## orthorhombic Na4FeGaO5 (Cmcm)
PBE+U results
cell volume per atom: 13.2 Å³ per atom

## cubic nickel disilicide (NiSi2) (Fm-3m), at p = 1.5 GPa
r2SCAN results
cell volume per atom: 13.0 Å³ per atom
measured: NiSi2 (Fm-3m) at ambient pressure: volume = 13.17 Å³/atom (diffraction)

## tetragonal MoPd2NiGe2 (P-4m2), -2.4% biaxial strain parallel to (100)
r2SCAN results
remark: doubtful: the cells may differ in a second way, such as a distortion that only some of them made, so their differences needn't come from the stated change
average nearest-neighbor distance: 2.452 Å
min. Mo–1NN distance: 2.510 Å
largest Mo–ligand distance in the first coordination shell: 2.590 Å

## rutile-type nickel fluoride
PBE results
remark: doubtful
hole effective mass m_h* harmonically averaged over directions: 6.446 m_e

## Mo4S6SeTe (Pm), at 2 GPa
PBE+D3(BJ) results
hole effective mass m_h* harmonically averaged over directions: 0.777 m_e

## hexagonal potassium carbonate, +3% axial strain in the [0001] direction
r2SCAN results
E_strained − E_unstrained: 0.544 meV atom⁻¹
longitudinal stress in uniaxial tension (+) or compression (−): 0.535 GPa

## KLaTiO4 (P4/nmm), +1.6% biaxial strain in the (001) plane, other dimensions held
r2SCAN results
remark: doubtful
hole effective mass m_h* harmonically averaged over directions: 5.915 m_e

## B2 CuZr, -1.5% biaxial strain parallel to (111)
EAM (force field) results
cell volume per atom: 16.4 Å³ per atom

## Si2N2O (Cmc21), -1% biaxial strain in the (010) plane
r2SCAN results
min. optical phonon freq. at Γ (imag. as negative): 191.0 cm⁻¹

## rhombohedral KSbN2O8 (R-3), +3% biaxial strain parallel to (0001)
PBEsol+D3(BJ) results
theoretical band-gap energy: 2.00 eV

## TiMoSTe3 (P3m1), -2.25% uniaxial strain along [0001]
rev-vdW-DF2 results
average Poisson strain: 0.239 %

## cristobalite-type boron arsenate, +3% biaxial strain parallel to (110)
PET-MAD-S 1.6+D3(BJ) (machine-learned potential) results
cell volume per atom: 11.7 Å³ per atom
measured: unstrained BAsO4 (I-4): volume = 11.26 Å³/atom (diffraction)

## monoclinic NbMo5N6 (C2/m)
PET-OMat-S (machine-learned potential) results
cell volume per atom: 10.2 Å³ per atom

## zirconium disulfide (ZrS2), nanosheet, isotropic in-plane strain of +0.75%
HSEsol results
VBM depth below vacuum: 7.13 eV

## monoclinic HfMoN2 (C2/m)
r2SCAN results
average DOS within approximately ±0.2 eV of the Fermi level: 0.204 states/eV per atom

## alpha-aluminum
EAM (force field) results
cell volume per atom: 16.6 Å³ per atom
measured: volume = 16.41 Å³/atom (diffraction)

## trigonal ordered Sn0.5Si0.125Ge0.375 (P3m1), applied [0001]–[11-20] shear of +2.4%
GFN1-xTB (tight binding) results
E_strained − E_unstrained: 0.974 meV atom⁻¹
shear stress: 0.449 GPa

## hexagonal Ag6MgO4 (P6_3mc)
PBE results
heat of formation: -0.34 eV per atom

## monoclinic ordered Zr1.5Ti0.5N (Pm)
PET-MAD-S 1.6 (machine-learned potential) results
Hill-averaged shear modulus G_H: 84.60 GPa
Hill Young's modulus E_H: 216.1 GPa
isotropic Poisson ratio (VRH): 0.278
longitudinal wave speed c_L in a polycrystal: 6.554 km/s
shear sound speed (polycrystalline): 3.637 km/s
Debye temperature derived from elastic moduli: 487.7 K

## Pt2Mo-type VNi2, -2% axial strain in the [010] direction
LDA results
average DOS within approximately ±0.2 eV of the Fermi level: 0.823 states/eV per atom
mean magnitude of the group velocity on the Fermi surface: 3.532 10⁵ m/s
E_strained − E_unstrained: 2.156 meV atom⁻¹
longitudinal stress in uniaxial tension (+) or compression (−): -2.887 GPa

## hexagonal titanium arsenide (TiAs) (P6_3/mmc)
PBE results
lattice parameter along the a axis: 3.651 Å
c-axis lattice parameter: 12.10 Å
density ρ: 5.841 g/cc
average nearest-neighbor distance: 2.568 Å
min. As–1NN distance: 2.541 Å
largest As–ligand distance in the first coordination shell: 2.649 Å
measured: a = 3.64, c = 12.06 Å (powder)

## iron(II) bromide (FeBr2), nanosheet
PBEsol results
remark: doubtful
average DOS within approximately ±0.2 eV of the Fermi level: 0.978 states/eV per atom

## monoclinic ZrTiSiGe (Pm), +1.5% (001) biaxial strain, out-of-plane dimension fixed
PET-OMAD-S (machine-learned potential) results
E_strained − E_unstrained: 7.004 meV atom⁻¹
average in-plane normal stress (+ tensile, − compressive): 4.359 GPa

## rock-salt TlBr (Fm-3m)
PBE results
hole effective mass m_h* harmonically averaged over directions: 0.483 m_e
measured: TlBr (cubic, Pm-3m): hole mass = 0.7 m_e (polaron)

## tetragonal ordered Cd0.5Zn0.5Se (P-4m2)
PBE results
cell volume per atom: 26.6 Å³ per atom

## monoclinic ordered Hf0.5Zr0.5O2 (P2_1/m), -2% biaxial strain parallel to (001)
PBEsol results
largest Hf–ligand distance in the first coordination shell: 2.084 Å
strain component in the direction normal to (001): 1.622 %

## WZ indium phosphide
SevenNet-l3i5 (machine-learned potential) results
cell volume per atom: 26.5 Å³ per atom
measured: InP (F-43m): volume = 25.27 Å³/atom (diffraction)

## 1T-iridium ditelluride, uniaxially strained by +2.25% along [11-20], zero transverse strain
PBE+D3(BJ) results
theoretical band-gap energy: 0.00 eV
measured: unstrained IrTe2 (C2/m): band gap = 0 eV (a metal, no gap)

## trigonal Ga8Te2Se5S (P3m1)
PBE+D3(BJ) results
cell volume per atom: 25.6 Å³ per atom

## tetragonal NaLaTi2Se6 (P4/mmm)
MACE-MPA-0 (machine-learned potential) results
min. optical phonon freq. at Γ (imag. as negative): -60.15 cm⁻¹

## B3 aluminum phosphide, +1% biaxial strain parallel to (111)
vdW-DF2 results
theoretical band-gap energy: 1.95 eV
measured: unstrained AlP (F-43m): band gap = 2.45 eV (300 K)

## Al8P3As5 (P2)
PBEsol results
cell volume per atom: 22.0 Å³ per atom